Calculated properties

Task: estimate the r2SCAN+rVV10 result for a 2H-tantalum(IV) selenide(0001) slab.
Answer: ionization potential 5.7 eV

Q: What does r2SCAN+rVV10 give for ScGaS3 [Pnma]?
A: The volume is 23 Å³ per atom.

Task: estimate the r2SCAN meta-GGA result for Ca₂LaCd₂Ge₂O₁₂As [I4₁/acd].
Answer: density 5.39 g/cm³, energy above competing phases 31 meV/atom and cohesive energy 5.04 eV/atom

Q: What does r2SCAN+U give for ScFeCa₂O₆ [P2₁/c] (element: O)?
A: The energy of a vacancy of O in a face is 0.11 eV.

Task: estimate the r2SCAN, without spin-orbit coupling, over all directions result for Al₂InAs₃ [Cmc2₁].
Answer: mean electron effective mass 0.19 electron masses

Q: What does r2SCAN+rVV10 give for BeSr₃O₄ [Pnma]?
A: The shear modulus is 56 GPa and the Young's modulus is 140 GPa.

Q: What does r2SCAN meta-GGA give for pseudobrookite-type magnesium dititanate?
A: The mean linear thermal expansion at 300 K in the full quasi-harmonic approximation by r2SCAN is 7.5 10⁻⁶/K, the share of the positive part of the expansion at 300 K that modes with a negative Grüneisen parameter cancel, by r2SCAN is 5 %, the lowest thermal expansion in any direction at 300 K by r2SCAN is 3.2 10⁻⁶/K and the highest thermal expansion in any direction at 300 K by r2SCAN is 11.0 10⁻⁶/K.
Measurements on it find a linear thermal expansion coefficient of 10 10⁻⁶/K (polycrystal, 99.9% dense, 323 to 1273 K, thermomechanical analysis).

Q: What does r2SCAN meta-GGA give for Au₅V₂Ti₄C₅ [P6₃/mmc]?
A: The volume is 13 Å³ per atom.

Q: What does r2SCAN+rVV10 give for InRbO₂ [P3₁21]?
A: The density is 4.90 g/cm³, the energy above competing phases is 165 meV/atom and the cohesive energy is 3.94 eV/atom.

Task: estimate the r2SCAN meta-GGA result for ZnSO₄ (zinc(II) sulfate) [F4̄3m].
Answer: formation energy -1.4 eV per atom
As measured, ZnSO4 (Pnma) has a formation enthalpy of -1.7 eV/atom (298 K).

Q: What does G₀W₀@r2SCAN give for ordered Cd₀.₁₂₅Zn₀.₈₇₅P₂ [C2]?
A: The computed band gap by G0W0 is 2.08 eV.

Task: estimate the G₀W₀@r2SCAN (with r2SCAN's spin-orbit coupling added) result for AgIn2AlSb2Te2 [P-4m2].
Answer: computed least direct gap by G0W0 with spin-orbit coupling 0.69 eV and computed excess of the least direct gap over the band gap by G0W0 with spin-orbit coupling 0.00 eV